Computed values

optB88-vdW gives tetragonal PbSiC₂ (P4̄m2, No. 115) a ΔE_f of 0.7 eV/atom.
MS2 gives an isolated sheet of GaTe a ΔE_f of -0.3 eV/atom.
PBE predicts that tetragonal Sc₂LiNaS₄ (P4/mmm, No. 123) has a ΔE_f of -1.6 eV/atom.
r²SCAN+rVV10 predicts that monoclinic PdPt₃Ge₂Si₂ (Pm, No. 6) (remark: doubtful: it includes the strain energy of another functional's geometry) has a ΔE_f of -0.6 eV/atom.
PBE predicts that monoclinic Ni₃RuGeSi₃ (Pm, No. 6) (remark: doubtful: it includes the strain energy of another functional's geometry) has a ΔE_f of -0.5 eV/atom.
r2SCAN gives tetragonal ZrPbO₃ (P4mm, No. 99) a ΔE_f of -2.7 eV/atom.
SevenNet-l3i5 (machine-learned potential) predicts that cubic HoCs₃Br₆ (Fm3̄m, No. 225) has a ΔE_f of -1.9 eV/atom.
vdW-DF-cx gives tetragonal Zr₃SrBa₂O₉ (P4/mmm, No. 123) (remark: doubtful: it includes the strain energy of another functional's geometry) a ΔE_f of -3.6 eV/atom.
PBEsol predicts that orthorhombic GeBi₂Se₂Te₂ (Imm2, No. 44) has a ΔE_f of -0.1 eV/atom.
rev-vdW-DF2 gives orthorhombic Ta₂CaSrO₆ (Amm2, No. 38) (remark: doubtful: it includes the strain energy of another functional's geometry) a ΔE_f of -3.0 eV/atom.
rev-vdW-DF2 predicts that trigonal Ge₂SbPTe₅ (P3m1, No. 156) has a ΔE_f of 0.0 eV/atom.
rev-vdW-DF2 predicts that rhombohedral SnGe₄STe₄ (R3m, No. 160) has a ΔE_f of -0.2 eV/atom.
PBEsol gives hexagonal VSc₂ (P6̄m2, No. 187) a ΔE_f of 0.3 eV/atom.
PBEsol gives rhombohedral Zn₂CuIrY₄ (R3̄m, No. 166) a ΔE_f of -0.5 eV/atom.
LDA gives rhombohedral MgBaC₂O₆ (R3̄m, No. 166) (input symmetry: R32, No. 155) a ΔE_f of -2.5 eV/atom. Experimentally, MgBaC2O6 (R-3m) has a formation enthalpy of -2351 kJ/mol (powder, 298.15 K, temperature dependence of the solubility product).
PBE predicts that cubic Sn₇Si (P4̄3m, No. 215) has a ΔE_f of 0.1 eV/atom.